formula; space group; case; functional; remark; result; expt.
ilmenite-type zinc metastannate; -; -; evGW@r2SCAN; -; "calculated widest gap in the density of states around E_F 3.892 eV; calculated energy of the lowest unoccupied state relative to the highest occupied state 3.892 eV"; optical gap = 3.7 eV (at an unstated temperature, by optical absorption)
tetragonal SrTiO3; I4/mcm; Rh substituting for Sr, 1 in 8; DFT-HSE06; -; "calculated widest gap in the density of states around E_F 2.787 eV; calculated energy of the lowest unoccupied state relative to the highest occupied state 2.787 eV; net spin magnetic moment per cell 3 Bohr magnetons; maximum site-projected spin moment 2.374 Bohr magnetons"; undoped SrTiO3 (perovskite, I4/mcm): band gap = 3.26 eV (single crystal, 3 K, optical absorption)
cubic perovskite barium zirconate; -; barium-site calcium, 1 in 7; vdW-DF-cx; -; "calculated widest gap in the density of states around E_F 3.244 eV; calculated energy of the lowest unoccupied state relative to the highest occupied state 3.244 eV"; undoped BaZrO3 (cubic perovskite, Pm-3m): band gap = 5.3 eV
Li₂GeZrSe₄; No. 10; selenium-site chlorine (next to 1 Ge, 3 Li and 2 Zr), 1 in 16; DFT-HSE06; -; "calculated widest gap in the density of states around E_F 0.405 eV; calculated energy of the lowest unoccupied state relative to the highest occupied state 0.000 eV"; -
FrSnTe3; P-1; -; r2SCAN0; -; "calculated widest gap in the density of states around E_F 2.245 eV; calculated energy of the lowest unoccupied state relative to the highest occupied state 2.245 eV"; -
W₂MoTe₆; No. 187; molybdenum-site niobium, 1 in 4; DFT-HSE06; -; "calculated widest gap in the density of states around E_F 0.982 eV; calculated energy of the lowest unoccupied state relative to the highest occupied state 0.000 eV"; -
Na₂CdBr₄; No. 65; sodium-site rubidium, 1 in 8; BEEF-vdW; -; "calculated widest gap in the density of states around E_F 3.182 eV; calculated energy of the lowest unoccupied state relative to the highest occupied state 3.182 eV"; -
Ga7AlSe7S; P3m1; Si substituting for Ga (site 4 of 7), 1 in 21; HSE06+D3(BJ); doubtful: a missing or small moment may come from starting with too little spin, or none; "calculated widest gap in the density of states around E_F 1.400 eV; calculated energy of the lowest unoccupied state relative to the highest occupied state 0.000 eV"; -
lanthanum diselenide; No. 12; selenium-site arsenic (4-fold site), 1 in 20; DFT-HSE06; doubtful; calculated widest gap in the density of states around E_F 0.786 eV; LaSe2 (P21/c): band gap = 1.06 eV (film, optical transmission)
Cs2Li2ThSe4; C2/m; neutral Li-on-Se antisite (3-fold site), 27-atom cell; DFT-HSE06; -; "calculated widest gap in the density of states around E_F 1.379 eV; calculated energy of the lowest unoccupied state relative to the highest occupied state 0.756 eV; net spin magnetic moment per cell 1 Bohr magnetons; maximum site-projected spin moment 0.232 Bohr magnetons"; -
Ge3Si13; P1; C substituting for Ge (site 1 of 2), 1 in 6; r2SCAN+SOC; -; "calculated widest gap in the density of states around E_F 0.634 eV; calculated energy of the lowest unoccupied state relative to the highest occupied state 0.634 eV"; -
CuAlSTe; No. 24; aluminum-site cadmium, 1 in 8; vdW-DF-cx; -; "calculated widest gap in the density of states around E_F 0.861 eV; calculated energy of the lowest unoccupied state relative to the highest occupied state 0.000 eV"; -